DFT results

1. monoclinic MgMnGa in P2₁/m: r²SCAN theoretical band gap 0.00 eV
2. triclinic Li₈Sb₂O₉ in P1̄, ISPIN = 1: r²SCAN theoretical band gap 3.34 eV
3. tetragonal Ba₃ZnON₂ in P4/mmm: r²SCAN theoretical band gap 0.67 eV
4. tetragonal Tl₂AgSbTe₄ in I4̄2m: HSE theoretical band gap 0.25 eV
5. monoclinic Rb₂Be₃(CN₂)₄ in C2: HSE theoretical band gap 4.89 eV
6. cubic BaF2 in Fm-3m: r2SCAN0 theoretical band gap 9.89 eV; vs experiment: band gap 10.5 eV
7. rhombohedral RaZrF₆ in R3̄: HSE theoretical band gap 9.01 eV
8. tetragonal KNaLaTaO₅ in P4/nmm: r2SCANh theoretical band gap 4.93 eV
9. Na4SiO4 in P-421c: HSE theoretical band gap 5.10 eV
10. hexagonal Cs₄PtCO₃ in P6̄m2: HSE theoretical band gap 2.93 eV
11. rhombohedral Cs₂RbInCl₆ in R3: HSE theoretical band gap 5.31 eV
12. monoclinic WOs₃Ir in P2₁/m: r²SCAN theoretical band gap 0.00 eV
13. cubic ZnIr₂Te₄ in Fd3̄m: r²SCAN theoretical band gap 0.70 eV
14. tetragonal Tl₂SnSe₅ in I4/mcm: HSE theoretical band gap 1.03 eV
15. Cs2AgCuBr6 in Fm-3m: r2SCAN+rVV10 theoretical band gap 0.00 eV
16. orthorhombic La₆Sb₄Te₇ in Pmm2: r²SCAN theoretical band gap 0.30 eV
17. monoclinic KN(NH₂) in C2/m: HSE theoretical band gap 2.86 eV
18. tetragonal CaBeF₄ in I4₁/amd: PBE0 theoretical band gap 11.05 eV
19. tetragonal Ba₂TiSi₂O₇Te in P4bm: r2SCAN+U theoretical band gap 1.77 eV
20. hexagonal Ba₃MgSb₂O₉ in P6₃/mmc: r²SCAN theoretical band gap 3.80 eV
21. triclinic SrCaBiS₄ in P1̄: r2SCAN+rVV10 theoretical band gap 0.73 eV
22. orthorhombic CsGeBr₃ in P2₁2₁2₁: HSE theoretical band gap 3.79 eV
23. tetragonal KLiCdS₂ in I4̄m2: HSEsol theoretical band gap 2.91 eV
24. monoclinic CeHfF₇ in P2₁: r²SCAN theoretical band gap 1.07 eV
25. orthorhombic ordered TiNI₀.₅Cl₀.₅ in Pmm2: rev-vdW-DF2 theoretical band gap 0.00 eV
26. orthorhombic NaEuOs₄P₄ in Cmmm: r²SCAN theoretical band gap 0.00 eV
27. BaBiScHfO6 in F-43m: r²SCAN theoretical band gap 1.42 eV
28. orthorhombic BaBe₄O₅ in Cmcm: r²SCAN theoretical band gap 5.28 eV
29. PbCdBr4 in R-3m: HSE06+D3 theoretical band gap 3.33 eV
30. tetragonal Na₂YO(PO₄) in P4/nmm: HSE theoretical band gap 5.61 eV
31. tetragonal CsK₂AuO in I4/mcm: r2SCAN+rVV10 theoretical band gap 0.19 eV
32. rhombohedral SrTiF₆ in R3̄: PBE0 theoretical band gap 7.49 eV